First-principles data

Q: What does r2SCAN give for Al₅N₂As₃ (Imm2)?
A: The enthalpy of formation is -0.75 eV atom⁻¹.

Q: What does r2SCAN+D3(BJ) give for AlIn2GaPSb3 (Pm)?
A: The DOS within ~0.4 eV of EF is 0.084 states/eV per atom and the alloy formation enthalpy from the Amm2 parent compounds In₃GaPSb₃ and Al₃GaPSb₃ is 16.99 meV atom⁻¹.

Q: What does HSE06 give for GaFe (Pm3̄m)?
A: The net spin moment is 1.43 μ_B/atom.

Task: estimate the LDA result for BeCu2Cl4 (I-42m).
Answer: calculated electronic band gap 1.44 eV

Q: What does TPSS give for ZrY₂C₃ (I4/mmm) (remark: doubtful: it includes the strain energy of another functional's geometry)?
A: The enthalpy of formation is -0.44 eV atom⁻¹.

Task: estimate the r2SCAN result for PbSnSi₆ (P4̄2m) (remark: without LO-TO splitting).
Answer: highest phonon wavenumber at q = 0 (without LO–TO splitting) 452 cm^-1

Q: What does r2SCAN give for ZnGa₂In (P4/mmm) (on the lattice of InGa2Sn)?
A: The average nearest-neighbor distance ⟨dNN⟩ is 3.109 Å and the ⟨d⟩ from the Zn site to its 14 NNs is 3.310 Å.

Experiment gives HgTe (zinc blende, F-43m) a highest zone-centre phonon of 116 cm⁻¹ (film, 1.5 K, resonant Raman scattering).
Q: What does SOGGA give for HgTe (mercury(II) telluride) (F4̄3m) (+1.2% biaxial strain in the (001) plane) (remark: without LO-TO splitting)?
A: The highest phonon wavenumber at q = 0 (without LO–TO splitting) is 112 cm^-1.